DFT results

[PBEsol] KLiTe (#129), under uniaxial strain of +1% in the [001] direction (remark: without LO-TO splitting): highest zone-center phonon = 337 cm⁻¹
[PBEsol] wolframite InTaO4 (P2/c) (remark: without LO-TO splitting): highest zone-center phonon = 804 cm⁻¹; vs experimental value: highest zone-centre phonon = 829 cm⁻¹ (powder, Raman scattering)
[PET-MAD-S 1.6 (machine-learned potential)] Ba2CuO2Cl (#166), under uniaxial strain of +1.5% in the [0001] direction (remark: without LO-TO splitting): highest zone-center phonon = 647 cm⁻¹
[PBEsol] strontiofluorite (SrF2) (remark: without LO-TO splitting): highest zone-center phonon = 283 cm⁻¹; vs experimental value: highest zone-centre phonon = 383 cm⁻¹ (fluorite, 300 K)
[PET-OMAD-S (machine-learned potential)] zinc-blende BeSe (#216) (remark: without LO-TO splitting): highest zone-center phonon = 507 cm⁻¹; vs experimental value: BeSe (F-43m): highest zone-centre phonon = 501 cm⁻¹ (film, Raman scattering)
[PET-OMAD-S (machine-learned potential)] rock-salt CsCl (#225) (remark: without LO-TO splitting): highest zone-center phonon = 96 cm⁻¹; vs experimental value: CsCl (Pm-3m): highest zone-centre phonon = 101 cm⁻¹ (film, far-infrared transmission)
[r²SCAN] TiPtAl2 (#156) (remark: without LO-TO splitting): highest zone-center phonon = 349 cm⁻¹
[PET-OMat-S (machine-learned potential)] RhCuAg2 (P4/mmm) (remark: without LO-TO splitting): highest zone-center phonon = 200 cm⁻¹
[r²SCAN] InAuPtSn (P3m1) (remark: without LO-TO splitting): highest zone-center phonon = 180 cm⁻¹
[LDA] AlBP2 (#115), (110) plane strained biaxially by -2.25% (remark: without LO-TO splitting): highest zone-center phonon = 694 cm⁻¹
[PBEsol] AlB2-type TaB2 (P6/mmm), at 3 GPa (remark: without LO-TO splitting): highest zone-center phonon = 830 cm⁻¹
[r²SCAN] Ti (#191) (remark: without LO-TO splitting): highest zone-center phonon = 237 cm⁻¹